At the r²SCAN+D3(BJ) level, a free-standing 2D crystal of tetragonal NbF₄ (niobium tetrafluoride) (I4/mmm, no. 139) (2L) (remark: doubtful: the average over energy may be far from the value at the Fermi level itself, and can even change the other way) shows a DOS within ~0.2 eV of E_F of 0.338 states/eV per atom. At the DFT (PBEsol) level, the (110) surface of Ta5Ru (P4/mmm) (9.1 Å film) shows a DOS within ~0.2 eV of E_F of 1.081 states/eV per atom. At the DFT-LDA level, trigonal NiCo (P-3m1, no. 164) shows a DOS within ~0.2 eV of E_F of 1.000 states/eV per atom, an average band velocity magnitude at E_F of 3.063 10⁵ m/s, a spin polarization P close to the Fermi level of -69.24 % and a largest local magnetic moment (spin contribution) of 1.668 μB. In experiments on NiCo (alloy, Fm-3m), the ordered moment is 1.8 μB (for Co, neutron diffuse scattering). At the DFT (PBEsol) level, the tetragonal Pd₈W (110) surface (I4/mmm, no. 139) (17.4 Å thick) shows a DOS within ~0.2 eV of E_F of 0.795 states/eV per atom. According to r²SCAN+rVV10, the (100) surface of CoSi (Pnma) (5.3 Å film) has a DOS within ~0.2 eV of E_F of 0.460 states/eV per atom, a spin polarization P close to the Fermi level of -30.95 % and a largest local magnetic moment (spin contribution) of 1.288 μB. According to HSE06 hybrid DFT, hexagonal ZnAuHf₄N₂ (P-6m2, no. 187) has a DOS within ~0.2 eV of E_F of 0.330 states/eV per atom. According to rev-vdW-DF2, the orthorhombic PtRhGe₂ (100) surface (Pmn2₁, no. 31) (9.1 Å thick) has a DOS within ~0.2 eV of E_F of 0.488 states/eV per atom. At the r²SCAN+D3(BJ)+SOC level, tetragonal SnPt₂MgSr (I-4m2, no. 119) shows a DOS within ~0.2 eV of E_F of 0.426 states/eV per atom. At the r2SCAN meta-GGA level, the hexagonal SnHf₄C₂Se (11-20) surface (P-6m2, no. 187) (5.0 Å thick) shows a DOS within ~0.2 eV of E_F of 0.592 states/eV per atom. According to r²SCAN+rVV10, tetragonal Al₂CuCo₃ (P4mm, no. 99) has a DOS within ~0.2 eV of E_F of 0.682 states/eV per atom, a spin polarization P close to the Fermi level of -47.03 % and a largest local magnetic moment (spin contribution) of 1.739 μB. At the r2SCAN meta-GGA level, a (100)-oriented film of CuWTi (~8 Å thick, indexed on the ordered crystal's axes, outermost Cu replaced by Ag) shows a DOS within ~0.2 eV of E_F of 0.647 states/eV per atom, a spin polarization P close to the Fermi level of 10.55 % and a largest local magnetic moment (spin contribution) of 0.823 μB. According to DFT (PBEsol), a (100)-oriented film of Al₂GaTi₃ (~8 Å thick ({112} of the parent tetragonal lattice), outermost Al replaced by Sn) has a DOS within ~0.2 eV of E_F of 0.990 states/eV per atom. According to WC, the orthorhombic Pt₃RhV₂ (110) surface (Pmm2, no. 25) (6.6 Å thick) has a DOS within ~0.2 eV of E_F of 1.065 states/eV per atom. According to DFT-LDA, tetragonal Mo₅W₄ (I4/mmm, no. 139) has a DOS within ~0.2 eV of E_F of 0.556 states/eV per atom. According to DFT (PBEsol), the (100) surface of Ac2Cu2O5 (C2/m) (12.7 Å film) has a DOS within ~0.2 eV of E_F of 0.237 states/eV per atom. According to r²SCAN+SOC, the (100) surface of CaCu2As2 (P4/nmm) (8.2 Å film) has a DOS within ~0.2 eV of E_F of 0.495 states/eV per atom. At the HSE06 hybrid DFT level, the orthorhombic Zr₂BN (001) surface (Cmcm, no. 63) (12.7 Å thick) shows a DOS within ~0.2 eV of E_F of 0.267 states/eV per atom. According to r2SCAN meta-GGA, the monoclinic InRhLa₄ (001) surface (C2/c, no. 15) (5.6 Å thick) has a DOS within ~0.2 eV of E_F of 1.155 states/eV per atom. At the r²SCAN+D3(BJ)-ATM level, tetragonal NbTi₂CN₂ (I4/mmm, no. 139) shows a DOS within ~0.2 eV of E_F of 0.340 states/eV per atom. At the DFT (PBEsol) level, V3N2 (R-3c) shows a DOS within ~0.2 eV of E_F of 0.723 states/eV per atom, a Voigt–Reuss–Hill shear modulus of 143.7 GPa, a modulus of elasticity (Hill average) of 372.5 GPa, an elastic constant C11 of 499.7 GPa, an elastic constant C12 of 172.2 GPa and an elastic constant C13 of 231.9 GPa. At the r²SCAN+SOC level, orthorhombic W₄TaTi (Cmmm, no. 65) shows a DOS within ~0.2 eV of E_F of 0.635 states/eV per atom. At the DFT (PBEsol) level, the hexagonal In₃AuNi₂Y₃ (10-10) surface (P-62m, no. 189) (19.5 Å thick) (remark: doubtful) shows a DOS within ~0.2 eV of E_F of 0.731 states/eV per atom. According to DFT (PBEsol), the tetragonal Pt₂MnTa (100) surface (I4/mmm, no. 139) (3.9 Å thick) (remark: doubtful) has a DOS within ~0.2 eV of E_F of 0.955 states/eV per atom. According to HISS, HfCoSi (P4/nmm) has a DOS within ~0.2 eV of E_F of 0.468 states/eV per atom.